Simulation summary

PET-OMat, harmonic, on a structure that the potential relaxed and DFT didn't predicts that rock-salt RbBr (Fm-3m) has a TO phonon at Γ of 75.7 cm⁻¹. In experiments on it, the zone-centre TO phonon is 88 cm⁻¹ (infrared reflectivity oscillator fit).

RPA gives tetrahydroxydiboron (H4B2O4) (P2_1/c, #14) (at the r2SCAN+rVV10 geometry) a formation energy of -1.42 eV/atom. Experiment gives H4B2O4 (phase not stated) a formation enthalpy of -1410 kJ/mol (single crystal, 298.15 K, solution reaction calorimetry).

DFT-HSE06 gives kyawthuite (bismuth antimonate) (C2/c, #15) an electronic permittivity of 4.60.

revPBE gives Gd3Ga5O12 garnet a longitudinal speed of sound of 5.96 km/s, a transverse speed of sound of 3.31 km/s and a Debye temperature of 473 K. When Gd3Ga5O12 (Ia-3d) is measured, the longitudinal speed of sound is 6.4 km/s (garnet, single crystal, 293 K, Hill average of single-crystal constants, adiabatic, ultrasonic pulse), the transverse speed of sound is 3.528 km/s (garnet, single crystal, 293 K, Hill average of single-crystal constants, adiabatic, ultrasonic pulse) and the Debye temperature is 515 K (garnet, from elastic constants).

BEEF-vdW predicts that Na2SiO3 (Cmc21) has a formation energy of -2.39 eV/atom. Measurements on it find a formation enthalpy of -383.91 kcal/mol (298 K).

r²SCANh predicts that 1T-PtS2 (P-3m1) has a lattice constant a of 3.532 Å and a lattice constant c of 5.730 Å. In the lab, it shows a = 3.544, c = 5.029 Å (CdI2 type).

DFT-PBE predicts that delta-aluminum oxyhydroxide (Pmn2_1, #31) has a bulk modulus of 151 GPa. Experiment gives it a bulk modulus of 162.9 GPa (single crystal, Brillouin scattering).

PBE+D3 predicts that A-type cerium(III) oxide has a net magnetic moment of 0.40 μB/atom.

r²SCANh gives B2 TiOs (Pm-3m) a volume of 14.6 Å³/atom. As measured, TiOs (Pm-3m) has a volume of 14.47 Å³/atom (diffraction).

DD-RSH-CAM gives Dy4GaSbS9 (Aea2, #41) (geometry: r2SCAN) (remark: 4f levels left out) a calculated band gap of 3.36 eV. In experiments on it, the band gap is 2.58 eV (orthorhombic).

DFT (LDA) predicts that chalcopyrite lithium indium telluride has a formation energy of -0.59 eV/atom.

RPBE predicts that α-Bi2O2(SeO3) (Aem2, #39) (remark: it relaxed far from the starting structure) has a volume of 18.9 Å³/atom. Measurements on it find a volume of 15.91 Å³/atom (293 K, diffraction).

G0W0@r²SCAN predicts that Ba2B10O17 (P-1) (on the r2SCAN structure) has a calculated least direct gap of 9.11 eV.

RPBE predicts that orthorhombic calcium zirconate (Pnma, #62) has an elastic constant C33 of 240 GPa, an elastic constant C44 of 77.7 GPa and an elastic constant C66 of 84.4 GPa.

BEEF-vdW gives Tl2BiP2S7 (C2/c, #15) a lattice constant a of 23.734 Å, a lattice constant b of 6.881 Å, a lattice constant c of 19.422 Å and a cell angle β of 120.60 degrees.

r²SCAN0 gives zinc oxide (ZnO) a Debye temperature of 420 K. Experiment gives it a Debye temperature of 440 K (calorimetric, adiabatic calorimetry below 20 K).

B3LYP predicts that palmierite-type strontium phosphate has an elastic constant C33 of 170 GPa, an elastic constant C44 of 34.9 GPa and an elastic constant C66 of 36.0 GPa.

vdW-DF3-opt2 gives rock-salt sodium bromide (Fm-3m, #225) a longitudinal speed of sound of 3.51 km/s, a transverse speed of sound of 2.02 km/s and a Debye temperature of 223 K. As measured, it has a longitudinal speed of sound of 3.33 km/s (rock salt, 300 K, Hill average of single-crystal elastic constants, ultrasonic pulse), a transverse speed of sound of 1.89 km/s (at 298 K) and a Debye temperature of 213.4 K (rock salt, 298 K, from elastic constants, Hill average of room-temperature elastic constants).

vdW-DF-cx predicts that β-cesium sulfate has a formation energy of -1.99 eV/atom. As measured, it has a formation enthalpy of -1443 kJ/mol (298 K).

r²SCAN+D4 gives CsCl-type TiFe an isotropic shear modulus of 118 GPa, an isotropic Young's modulus of 299 GPa, an isotropic Poisson's ratio of 0.262, an elastic constant C11 of 430 GPa, an elastic constant C12 of 98.7 GPa and an elastic constant C13 of 98.7 GPa. As measured, it has a C11 of 310 GPa (B2 (CsCl type), ultrasonic resonance and velocity) and a C12 of 86 GPa (B2 (CsCl type), ultrasonic resonance and velocity).

r²SCAN+rVV10 gives α-boron suboxide a bulk modulus of 238 GPa. Experiment gives B6O (R-3m) a bulk modulus of 243 GPa (polycrystal, 99% dense, pulse-echo ultrasound).

rev-vdW-DF2 predicts that dinickel boride (Ni2B) (I4/mcm, #140) has a formation energy of -0.28 eV/atom. When it is measured, the formation enthalpy is -63.8 kJ/mol (tetragonal, 298 K).

PBE0 predicts that MgCu2-type CaAl2 has a volume of 21.4 Å³/atom. When CaAl2 (Fd-3m) is measured, the volume is 21.49 Å³/atom (diffraction).

rev-vdW-DF2 gives palladium cobaltate delafossite an elastic constant C33 of 541 GPa, an elastic constant C44 of 58.4 GPa and an elastic constant C66 of 97.8 GPa.